Simulation summary

Calculations on tetragonal PbTiO3 (P4mm, no. 99) with vdW-DF3-opt2 yield an average volume per atom of 12.8 Å³ per atom. When it is measured, the volume is 12.68 Å³/atom (298 K, diffraction).
With PBE, we obtain for Tl2Ba2CaCu2O8 (I4/mmm) a net spin moment of 0.00 μB/atom.
Calculations on La3LuSe6 (Pnnm) with LAK yield a heat of formation of -2.20 eV atom⁻¹.
With HSE06, we obtain for langasite-type Ca3Ga3TaSi2O14 a second-order elastic constant C33 of 226 GPa, a second-order elastic constant C44 of 23.5 GPa and a second-order elastic constant C66 of 41.6 GPa. When it is measured, the C33 is 227.3 GPa (296 K, at constant electric field), the C44 is 41.7 GPa (296 K, at constant electric field) and the C66 is 38.3 GPa (4.2 K, ultrasonic pulse-echo).
With LAK, we obtain for monoclinic HfO2 a unit cell dimension a of 5.157 Å, a b lattice parameter of 5.193 Å, a lattice constant c of 5.347 Å and a unit-cell angle β of 99.45 degrees. In the lab, it shows a = 5.117, b = 5.175, c = 5.291 Å (on the paper's own axes).
Calculations on tetragonal LiYF4 with revPBE+D3 (remark: the highest of several in any direction) yield a longitudinal optical phonon frequency at the Γ point of 566 cm-1.
With B3LYP, we obtain for ScAg2 (I4/mmm, no. 139) a unit cell dimension a of 3.606 Å and a lattice constant c of 9.026 Å. When ScAg2 (I4/mmm) is measured, a = 3.519, c = 8.992 Å (MoSi2 type).
Calculations on Nb2SnC MAX phase with SCAN yield a unit cell dimension a of 3.266 Å and a lattice constant c of 13.663 Å. Experiment gives it a = 3.24, c = 13.8 Å (MAX phase).
Calculations on L12 UAl3 with LAK yield an average volume per atom of 20.1 Å³ per atom. Experiment gives UAl3 (Pm-3m) a volume of 19.23 Å³/atom (diffraction).
Calculations on Ba3GeS5 (Pnma, no. 62) with HSE06 yield a heat of formation of -1.78 eV atom⁻¹.
Calculations on TiRh3 (Pm-3m) with revPBE+D3 yield a unit cell dimension a of 3.786 Å. Experiment gives it a = 3.845 Å (AuCu3 type).
Calculations on scheelite ZrGeO4 with PBE0 yield a calculated Eg (direct) of 6.74 eV.
Calculations on L12 FePt3 (Pm-3m) with MACE-MPA-0 (a learned potential that was trained on PBE), at its own relaxed structure and not DFT's yield an average volume per atom of 14.9 Å³ per atom. In experiments on it, the volume is 14.42 Å³/atom (diffraction).
With LDA, we obtain for L12 ZrRh3 a G (polycrystalline average) of 132 GPa, a polycrystalline Young's modulus E of 338 GPa, a ν (polycrystalline) of 0.280, a second-order elastic constant C11 of 378 GPa, a second-order elastic constant C12 of 195 GPa and a second-order elastic constant C13 of 195 GPa.
With RPBE, we obtain for KTP-type TlTiO(PO4) an ε∞ of 4.25.
With r2SCANh, we obtain for trigonal SbI3 a calculated Eg (direct) of 2.94 eV. Measurements on it find a band gap of 2.3 eV.
With PBEsol, we obtain for rock-salt TaC (Fm-3m) an average volume per atom of 10.9 Å³ per atom. In the lab, it shows a volume of 11.04 Å³/atom (diffraction).
With HSEsol, we obtain for Sr3Ga3TaSi2O14 (P321) an average volume per atom of 12.9 Å³ per atom. Measurements on it find a volume of 13.15 Å³/atom (diffraction).
With PBE0, we obtain for Sr3Cr2O8 (R-3m, no. 166) a spin magnetic moment μS on the chromium atom of 0.75 Bohr magnetons.
With revPBE, we obtain for beta-Ga2O3 (C2/m) a calculated bandgap of 1.92 eV. Experiment gives Ga2O3 (C2/m) a band gap of 4.7 eV (approximate value).
With vdW-DF3-opt2, we obtain for GdVO4 (I41/amd) an incompressibility of 129 GPa. When it is measured, the bulk modulus is 114.6 GPa (powder, ultrasonic measurements).
With r2SCANh, we obtain for fct FePt a net spin moment of 1.82 μB/atom. In experiments on FePt (P4/mmm), the net moment is 1.7 μB/atom.
With LDA, we obtain for ZrIrSn (P-62c) an average volume per atom of 18.4 Å³ per atom. Measurements on ZrIrSn (P-62m) find a volume of 18.88 Å³/atom (diffraction).
Calculations on antifluorite Na2Se (Fm-3m) with PBE yield an average volume per atom of 26.8 Å³ per atom. Experimentally, it has a volume of 26.31 Å³/atom (diffraction).
With HSE06, corrected for spin-orbit coupling, we obtain for Re4Si7 (Cm) a heat of formation of -0.50 eV atom⁻¹.
With PBE, we obtain for NaYbS2 (R-3m, no. 166) a unit cell dimension a of 3.963 Å and a lattice constant c of 19.888 Å. Experimentally, it has a = 3.895, c = 19.831 Å (rhombohedral alpha-NaFeO2 delafossite, hexagonal setting, X-ray diffraction).
With r2SCANh, we obtain for skutterudite CoAs3 (r²SCAN-relaxed geometry) a calculated Eg (direct) of 0.64 eV. When CoAs3 (Im-3) is measured, the band gap is 0.25 eV (skutterudite, approximate).
Calculations on B2 MgAg with PBE+D3 yield a second-order elastic constant C33 of 94.1 GPa, a second-order elastic constant C44 of 59.0 GPa and a second-order elastic constant C66 of 59.0 GPa. Measurements on it find a C44 of 47.55 GPa (single crystal, 300 K, ultrasonic pulse-echo).
With r2SCAN, we obtain for 2-MnP4 a heat of formation of -0.34 eV atom⁻¹.
Calculations on BaIn2O4 (P21/c, no. 14) (r²SCAN-relaxed geometry) with evGW0 yield a calculated bandgap of 3.26 eV. Experimentally, it has a band gap of 2.8 eV (monoclinic, powder, diffuse reflectance).
With PBE0, we obtain for CsYCdSe3 (Cmcm, no. 63) a unit cell dimension a of 4.279 Å, a b lattice parameter of 16.239 Å and a lattice constant c of 11.170 Å. Measurements on it find a = 4.239, b = 15.819, c = 11.064 Å (153 K, diffraction, on the paper's own axes).
With optB88-vdW, we obtain for rock-salt CdO (remark: without LO-TO splitting) a maximum zone-center phonon frequency (no LO-TO splitting) of 247 cm-1. When it is measured, the highest zone-centre phonon is 262 cm⁻¹ (rocksalt, infrared measurements).